First-principles data

Task: estimate the vdW-DF-cx result for Si8C7Ge in Pm (remark: doubtful: it includes the strain energy of another functional's geometry).
Answer: E_form -0.01 eV/atom

Task: estimate the DFT-PBEsol result for Ta2O5 in Pmmn.
Answer: E_form -2.90 eV/atom
In the lab, Ta2O5 (phase not stated) shows a formation enthalpy of -2089.2 kJ/mol.

Q: What does PBE+D3(BJ) give for W4Se7S in Cm?
A: The E_form is -0.60 eV/atom.

Task: estimate the DFT (LDA) result for InScO3 in R-3 (remark: doubtful: it includes the strain energy of another functional's geometry).
Answer: E_form -2.81 eV/atom

Task: estimate the DFT-PBE result for PtZrSi in Pnma.
Answer: E_form -1.17 eV/atom

Task: estimate the DFT-PBE result for Ni2Pd3Sb2 in Ibam.
Answer: E_form -0.30 eV/atom

Task: estimate the DFT (LDA) result for HfWO5 in I4mm.
Answer: E_form -2.88 eV/atom

Q: What does DFT-r2SCAN give for B1 HfN?
A: The E_form is -1.88 eV/atom.
Experiment gives it a formation enthalpy of -88.24 kcal/mol, or -1.913 eV/atom (cubic).

Task: estimate the DFT (LDA) result for MoW2TaS8 in Pmm2 (remark: doubtful: it includes the strain energy of another functional's geometry).
Answer: E_form -1.09 eV/atom

Task: estimate the PET-OMat-S (machine-learned potential) result for AuAg2Cd in P3m1.
Answer: E_form -0.05 eV/atom

Q: What does DFT-r2SCAN give for AuCoErB2 in I-4m2 (remark: doubtful: it includes the strain energy of another functional's geometry)?
A: The E_form is -0.31 eV/atom.

Q: What does optB88-vdW give for WMoS2Se2 in P-6m2?
A: The E_form is -0.82 eV/atom.

Task: estimate the DFT-PBEsol result for ZrVSe4 in P4/mmm.
Answer: E_form -0.70 eV/atom

Task: estimate the DFT (LDA) result for In2AlP2Sb in I4mm.
Answer: E_form -0.03 eV/atom

Q: What does DFT-PBE give for Co3Fe8TiEr in Imm2?
A: The E_form is -0.11 eV/atom.

Task: estimate the DFT-r2SCAN result for PbSi7C4 in P3m1 (remark: doubtful: it includes the strain energy of another functional's geometry).
Answer: E_form 0.16 eV/atom

Task: estimate the MACE-MPA-0 (machine-learned potential) result for ScGaO3 in R-3c.
Answer: E_form -2.74 eV/atom

Q: What does DFT-PBE give for AlInIr2Sc4 in Pmmm?
A: The E_form is -0.72 eV/atom.

Task: estimate the DFT-PBE result for Cr2Ta3HfC6 in C2 (magnetic ordering: ferromagnetic) (remark: doubtful: it includes the strain energy of another functional's geometry).
Answer: E_form -0.40 eV/atom

Task: estimate the DFT-PBE result for AgIrCu2 in C2/m (remark: doubtful: it includes the strain energy of another functional's geometry).
Answer: E_form 0.25 eV/atom

Task: estimate the DFT-PBE result for TaHfSi4 in Pmma (remark: doubtful: it includes the strain energy of another functional's geometry).
Answer: E_form -0.38 eV/atom

Task: estimate the MACE-MPA-0 (machine-learned potential) result for inverse Heusler Mn2CoGe in F-43m.
Answer: E_form -0.17 eV/atom

Q: What does PET-MAD-S 1.6 (machine-learned potential) give for AlGa2PAs2 in I-4m2?
A: The E_form is -0.52 eV/atom.

Q: What does PET-OMat-S (machine-learned potential) give for HfNi3 in R-3m?
A: The E_form is -0.53 eV/atom.
When HfNi3 (P63/mmc) is measured, the formation enthalpy is -200 kJ/mol.